First-principles data

| Crystal | Space group | Case | Method | Remark | Volume [Å³ per atom] | experiment |
|---|---|---|---|---|---|---|
| O₈RhSbSr₄ | C2/m | +1.5% uniaxial strain along [010] | DFT (PBEsol) | - | 14 | - |
| NaMnF3 | Pm-3m | - | DFT (PBE) | not the ground state | 15 | NaMnF3 (Pnma): volume 12.76 Å³/atom (diffraction) |